Calculated properties

| Compound | Symmetry | Functional | Result | lab value |
|---|---|---|---|---|
| TcSiP | C2/m | r2SCAN meta-GGA | K 201 GPa; modulus of elasticity in shear 142 GPa; Young modulus 344 GPa | - |
| NaAuTe | Cmcm | r2SCAN meta-GGA | cell volume per atom 29.6 Å3/atom | NaAuTe (P63/mmc): volume = 25.54 Å³/atom (diffraction) |
| KLu2F7 | Cmmm | r2SCAN+rVV10 | ρ 5.48 g/cm³; decomposition energy (negative if stable) 54 meV per atom; cohesive energy Ec 5.78 eV/atom | - |
| BaPo2 | P42/mnm | rev-vdW-DF2 | ΔHf -0.59 eV/atom | - |
| LiVMo3O12 | P1 | r2SCAN+rVV10 | ΔHf -2.21 eV/atom | - |
| Cs2HgS2 | C2/m | r2SCAN+rVV10 | net spin moment 0.00 Bohr magnetons per atom | - |
| CsICl4 | I4/mcm | rev-vdW-DF2 | ΔHf -1.01 eV/atom | - |
| Cu2UO2Cl4 | I4/m | r2SCAN+D4 | ρ 4.44 g/cm³; decomposition energy (negative if stable) 135 meV per atom | - |
| Na2AuSb | Cmcm | r2SCAN+rVV10 with independent particles and HSE06's gap | electronic contribution to the relative permittivity at the independent-particle level 14.24; spread of the absorption onset energy E_onset between polarisations 0.61 eV; photovoltaic efficiency limit for an absorber thickness of 500 nm 18.1 %; α(589 nm) 33.35 per μm | - |
| K2LiGaBi2 | Ibam | r2SCAN+rVV10 | net spin moment 0.00 Bohr magnetons per atom | - |
| BaAlSi | P213 | r2SCAN meta-GGA | ΔHf -0.37 eV/atom | - |
| CsMgF3 | Pm-3m | HSE06 hybrid DFT | static dielectric constant κ 8.1 | - |